Sr2SnSb2 (P4/mbm), (100) surface, 4.1 Å film by HSEsol+SOC => electronic density of states near the Fermi level (within about 0.2 eV) 0.948 states/eV per atom
HgZn4S3Se2 (Imm2) by r2SCAN => computed bandgap 1.42 eV
CaZn2Sb2 (Amm2, #38) by PET-OMat-S (machine-learned potential) => average volume per atom 26.5 Å³/atom; vs measured: CaZn2Sb2 (P-3m1): volume 25.50 Å³/atom (diffraction)
ScInAl2N4 (C2/m, #12) by PET-OMat-S (machine-learned potential) => incompressibility 199 GPa
Y2BiTe (R-3m, #166), sulfur replacing tellurium, 1 in 7 by LDA => electronic density of states near the Fermi level (within about 0.4 eV) 0.393 states/eV per atom
hexagonal ZrP (P63/mmc, #194) by MGGAC => electronic density of states near the Fermi level (within about 0.4 eV) 0.310 states/eV per atom
RbAg2PS2Se2 (C2, #5), zinc replacing silver, 1 in 8 by PBEsol (remark: doubtful: the moment doesn't fit the electron count, so bands are partly filled on this k-mesh) => computed max. energy gap near E_F 0.620 eV, computed energy separation between the highest filled and lowest empty states 0.000 eV
AgSn4 (P4/nbm, #125), (101) facet, 4.4 Å film by r2SCAN => electron work function 4.27 eV
Y2Sc2CSb2 (I4/mmm, #139) by r2SCAN => length of lattice vector a 4.491 Å, length of lattice vector c 15.69 Å
RbUAuSe3 (Cmcm), (110) surface, 4.0 Å film by r2SCAN (remark: doubtful: it includes the strain energy of another functional's geometry) => E_surf 0.55 J m⁻²
AgBO2 (I-42d, #122), (110) facet, 4.9 Å film by revTPSS (remark: doubtful: it includes the strain energy of another functional's geometry) => E_surf 0.36 J m⁻²
SrCaMg2Zn2Ge4 (C222, #21) by r2SCAN (remark: doubtful: it includes the strain energy of another functional's geometry) => formation enthalpy -0.45 eV atom⁻¹
InGeS3, nanosheet by r2SCAN+D3(BJ)-ATM => electron affinity 4.68 eV
Pt4Zn3Au (Fmm2, #42) by PBEsol => average volume per atom 14.7 Å³/atom
Sr5Al5Sn (P-6m2, #187), mercury replacing aluminum (3-fold site), 1 in 20 by PET-MAD-S 1.6 (machine-learned potential) => ΔE_sub -0.35 eV
PtPd3Bi8 (R-3, #148), cadmium replacing bismuth (next to 1 Bi and 3 Pd), 1 in 16 by r2SCAN+SOC => electronic density of states near the Fermi level (within about 0.4 eV) 0.459 states/eV per atom
CaPdPtGe2 (Cmme, #67), silicon replacing germanium (5-fold site), 1 in 12 by PBEsol => ΔE_sub -0.34 eV
Hf3TiTe8 (R-3m, #166), nanosheet, 1 layer by rVV10 => formation enthalpy -0.60 eV atom⁻¹
Cd3SnS4 (P4/mmm, #123), neutral missing cadmium atom (site 2 of 2), 32-atom cell, from the pure elements by OFR2 (remark: doubtful: it includes the strain energy of another functional's geometry) => E_f 1.47 eV
BaCu2O3 (Cmmm, #65), neutral missing oxygen atom (3-fold site), 36-atom cell by r2SCAN => average outward displacement of the defect's nearest neighbors -0.093 Å, largest displacement magnitude among host-lattice atoms 0.192 Å
MoCr4 (I4/m, #87), (100) facet, 9.7 Å film by MS0 (remark: doubtful: it includes the strain energy of another functional's geometry) => E_surf 3.45 J m⁻²
TaNb8 (I4/mmm, #139), (100) facet, 4.9 Å film by r2SCAN (remark: doubtful) => electronic density of states near the Fermi level (within about 0.2 eV) 0.745 states/eV per atom
BaCu3O4 (Cmmm), Se substituting for Cu (site 2 of 2), 1 in 12 by r2SCAN+rVV10 => computed max. energy gap near E_F 0.356 eV, computed energy separation between the highest filled and lowest empty states 0.356 eV
TaMo3CN (Imm2, #44), (100) facet, 8.5 Å film by MACE-MPA-0 (machine-learned potential) => E_surf 2.11 J m⁻²
In3PAs2 (I-4m2, #119), (100) facet, 6.4 Å film by HSE06 => computed bandgap 1.09 eV; vs measured: bulk In3PAs2 (alloy, F-43m): band gap 0.7 eV (0 K, transmission edge and photoluminescence)
Ta5Ru6Ni (Immm), neutral Ni-on-Ru antisite (next to 1 Ni, 5 Ru and 7 Ta), 24-atom cell, from the pure elements by PBEsol => E_f 0.49 eV
ZrNi2Zn3 (P6/mmm, #191), neutral zirconium-on-zinc antisite, 36-atom cell, from the pure elements by r2SCAN (remark: doubtful: the cell, or its vacuum, may be too small for this result) => E_f 0.09 eV
Zr3Pd2Zn (P4mm, #99), neutral missing zinc atom, 24-atom cell by r2SCAN+SOC => electronic density of states near the Fermi level (within about 0.4 eV) 0.804 states/eV per atom
Pb2SSe (Pmmm, #47) by HSE06 => computed max. energy gap near E_F 0.766 eV, computed energy separation between the highest filled and lowest empty states 0.766 eV; vs measured: PbS0.5Se0.5 (alloy, Fm-3m): band gap 0.33 eV (300 K)
Nb5S2 (I4/mmm, #139), (110) facet, 7.1 Å film by r2SCAN => electron work function 4.05 eV
CaNiSi2 (P63/mmc, #194), (11-20) facet, 9.6 Å film by rMS-RPBEl => electron work function 3.76 eV
SrYCr2O8 (I-4m2, #119), neutral missing oxygen atom (site 1 of 2), 36-atom cell, from the pure elements by PBEsol => E_f 4.41 eV